We ran GW (G0W0 from HSE06) on cubic K2LiSb (space group F-43m, #216) and found that its computed band gap is 2.14 eV.
Experiment gives GeO2 (rutile, P42/mnm) a band gap of 4.68 eV (10 K, optical absorption). We ran HSE on α-cristobalite GeO2 (space group P41212) and found that its computed smallest direct gap is 5.496 eV.